DFT results

Calculations on Li6LuSb3 [#166] with r²SCAN yield an electronic part of the relative permittivity at the r²SCAN level of 11.35.
With r²SCAN, we obtain for Ba2PdH4 [#62] an electronic part of the relative permittivity at the r²SCAN level of 6.59.
Calculations on AgReO4 [I41/a] with r²SCAN yield an electronic part of the relative permittivity at the r²SCAN level of 4.27.
Calculations on KAs4O6Cl [P6/mmm] with r²SCAN yield an electronic part of the relative permittivity at the r²SCAN level of 3.53.
With r²SCAN, we obtain for CsB2F7 [#1] an electronic part of the relative permittivity at the r²SCAN level of 1.76.
Calculations on fluoroperovskite TlCaF3 with r²SCAN yield an electronic part of the relative permittivity at the r²SCAN level of 2.75.
Calculations on BiGaO3 [#8] with r²SCAN yield an electronic part of the relative permittivity at the r²SCAN level of 5.17.
With r²SCAN, we obtain for BN (boron nitride) [#194] an electronic part of the relative permittivity at the r²SCAN level of 3.70. In experiments on it, the electronic permittivity is 4.95 (hexagonal (hBN), in the basal plane, optical measurements).
Calculations on MgC2 (magnesium acetylide) [#136] with r²SCAN yield an electronic part of the relative permittivity at the r²SCAN level of 3.91.
With r²SCAN, we obtain for LaRhO3 (lanthanum rhodate) [#62] an electronic part of the relative permittivity at the r²SCAN level of 9.74.
Calculations on RbBePO4 [Pna21] with r²SCAN yield an electronic part of the relative permittivity at the r²SCAN level of 2.44.
Calculations on NaAgI2 [#65] with r²SCAN yield an electronic part of the relative permittivity at the r²SCAN level of 4.59.
Calculations on NaYO2 (sodium yttrium oxide) [#15] with r²SCAN yield an electronic part of the relative permittivity at the r²SCAN level of 3.43.
With r²SCAN, we obtain for Tl2CdF4 [I4/mmm] an electronic part of the relative permittivity at the r²SCAN level of 3.14.
With r²SCAN, we obtain for MgSiO2(OH)2 [#6] an electronic part of the relative permittivity at the r²SCAN level of 3.00.
Calculations on CsInBr3 [#87] with r²SCAN yield an electronic part of the relative permittivity at the r²SCAN level of 5.02.
With r²SCAN, we obtain for Mg2BeSe3 [#36] an electronic part of the relative permittivity at the r²SCAN level of 4.69.
Calculations on PbBiO2F [#2] with r²SCAN yield an electronic part of the relative permittivity at the r²SCAN level of 4.75.
With r²SCAN, we obtain for ScSeBr [#59] an electronic part of the relative permittivity at the r²SCAN level of 5.80.
With r²SCAN, we obtain for rock salt barium oxide an electronic part of the relative permittivity at the r²SCAN level of 3.91. As measured, it has an electronic permittivity of 3.8 (rock-salt).
With r²SCAN, we obtain for KBa2Hf2SbO9 [P-3m1] an electronic part of the relative permittivity at the r²SCAN level of 4.13.
With r²SCAN, we obtain for Ca2La2N3I [R-3m] an electronic part of the relative permittivity at the r²SCAN level of 6.87.
With r²SCAN, we obtain for LiInSe2 (lithium indium diselenide) [#166] an electronic part of the relative permittivity at the r²SCAN level of 7.30.
With r²SCAN, we obtain for CsYbCl3 [#221] an electronic part of the relative permittivity at the r²SCAN level of 3.21.